First-principles data

According to PBEsol, CGe3PbSi3 (Pmm2, No. 25) (under biaxial strain of +2.4% in the (100) plane) has a lowest optical phonon at the zone centre (negative if imaginary) of 75.97 cm⁻¹.
According to r2SCAN, ordered In0.2Al0.8N (I-4, No. 82) has an energy of formation of -1.28 eV per atom.
According to MACE-MPA-0+D3(BJ) (machine-learned potential), Ga2N4SnZn (Pm, No. 6) has a volume of 12.6 Å³ per atom.
At the PBEsol level, AlBInP3 (Cm, No. 8) (under uniaxial strain of +2.4% in the [010] direction) shows a lattice constant a of 12.37 Å, a lattice constant b of 3.743 Å, a lattice constant c of 5.362 Å, a density of 3.640 g/cm³, a mean distance to the nearest neighbour of 2.151 Å and a shortest distance from Al to its first shell of neighbours of 2.353 Å.
According to PBEsol, AlCoLiV (F-43m, No. 216) (under biaxial strain of -1.2% in the (001) plane) has a lowest optical phonon at the zone centre (negative if imaginary) of 243.4 cm⁻¹.
According to r2SCAN, MoSi2-type Au2Al (I4/mmm) (+1.6% uniaxial strain along [110], other dimensions held) has a density of states within about 0.2 eV of the Fermi level of 0.230 states/eV per atom, a mean Fermi velocity of 12.19 10⁵ m/s, an energy relative to the unstrained cell of 2.444 meV/atom and a uniaxial stress, positive in tension of 2.811 GPa.
According to HISS, BaNi2Sn2O7 (I4/mmm) (remark: not the ground state) has a theoretical band gap of 3.69 eV.
At the PBEsol level, I5LiNaRb3 (Imm2, No. 44) shows a bulk modulus of 14 GPa.
At the PBEsol level, HgMg6O7 (Immm, No. 71) shows a volume of 10.2 Å³ per atom.
According to PET-OMat-S (machine-learned potential), NiPdSi (P4/nmm, No. 129) has a bulk modulus of 184 GPa.
According to r2SCAN, β′-MoO3 ([010]–[001] shear strain: +2.25%) has a long-wavelength refractive index (mean over directions) of 2.341. Measurements on unstrained MoO3 (Pnma) find a refractive index of 2.3.
According to r2SCAN, AlIr3Ti2 (P4/mmm, No. 123) has a lowest optical phonon at the zone centre (negative if imaginary) of 67.69 cm⁻¹.
At the PBEsol level, Te2TlY (R3m, No. 160) (cell parameters taken from TlBiTe2) shows a lowest optical phonon at the zone centre (negative if imaginary) of 45.10 cm⁻¹.
According to rVV10, Br4Li2Mg (Cmmm, No. 65) has a theoretical band gap of 4.23 eV.
At the PBEsol level, IrNi2GaB (P4/mmm) shows a resistivity times mean free path, ρλ (in the basal plane) of 10.93 10⁻¹⁶ Ω m², a resistivity times mean free path, ρλ (along c) of 12.88 10⁻¹⁶ Ω m² and a Poisson's ratio (Hill average) of 0.387.
At the PBEsol level, NiPtV6 (Pm-3, No. 200) (remark: without LO-TO splitting) shows a top optical phonon of 313 cm⁻¹.
According to LDA, AlLaSSe (Pm, No. 6) (under biaxial strain of +1.6% in the (001) plane) has an energy relative to the unstrained cell of 4.256 meV/atom and a mean in-plane stress, positive in tension of 2.063 GPa.
According to LDA, BaSr2Ga3 (P-1) (remark: doubtful: it includes the strain energy of another functional's geometry) has an energy of mixing from BaGa and SrGa in the R-3m structure of 0.628 meV/atom.
At the PBEsol level, Ba2CaWO6 (C2/m) (-2% uniaxial strain along [001]) (remark: without LO-TO splitting) shows a top optical phonon of 824 cm⁻¹. In experiments on unstrained Ba2CaWO6 (I4/m), the highest zone-centre phonon is 834 cm⁻¹ (powder, Raman).
At the PET-MAD-S 1.6 (machine-learned potential) level, Cd2Mg2STe3 (Cm, No. 8) (under biaxial strain of -3.6% in the (001) plane) shows a volume of 30.5 Å³ per atom.
At the PET-OMat-S (machine-learned potential) level, BaCrNiAs2 (I-4m2) shows a volume of 21.0 Å³ per atom.
According to PBEsol, AgAlSc (P-6m2, No. 187) (remark: without LO-TO splitting) has a top optical phonon of 303 cm⁻¹.
At the PBEsol level, B4NbV (Pmma, No. 51) ((2+2) SL) shows an energy of formation of -0.76 eV per atom.
At the HSE06 level, CaLa (P-3m1) shows a volume of 41.8 Å³ per atom.